scheelite-type AgTcO4 (I41/a): calculated and measured properties

Lattice constant c
- lab: 11.875 Å (scheelite, X-ray diffraction)
- lab: 11.81 Å (100 K, diffraction)
- calculated, DFT-PBEsol: 11.33 Å
- calculated, DFT (r2SCAN): 11.59 Å
- calculated, DFT-PBE: 11.62 Å

Volume
- lab: 13.84 Å³/atom (100 K, diffraction)
- calculated, r2SCAN+SOC: 13.51 Å³/atom
- calculated, SevenNet-0 (machine-learned potential): 14.64 Å³/atom
- calculated, DFT-PBEsol: 13.05 Å³/atom
- calculated, DFT-PBE: 14.62 Å³/atom
- calculated, PET-OMAD-S (machine-learned potential): 13.12 Å³/atom
- calculated, PW91: 13.96 Å³/atom
- calculated, MACE-MPA-0 (machine-learned potential): 15.07 Å³/atom
- calculated, r2SCAN+rVV10: 13.12 Å³/atom
- calculated, DFT (LDA): 12.17 Å³/atom
- calculated, hybrid DFT (HSE06): 14.61 Å³/atom
- calculated, DFT (r2SCAN): 13.53 Å³/atom
- calculated, PET-OMat-S (machine-learned potential): 14.57 Å³/atom

Lattice constant a
- lab: 5.319 Å (scheelite, X-ray diffraction)
- calculated, DFT-PBE: 5.495 Å
- calculated, DFT (r2SCAN): 5.292 Å
- calculated, DFT-PBEsol: 5.258 Å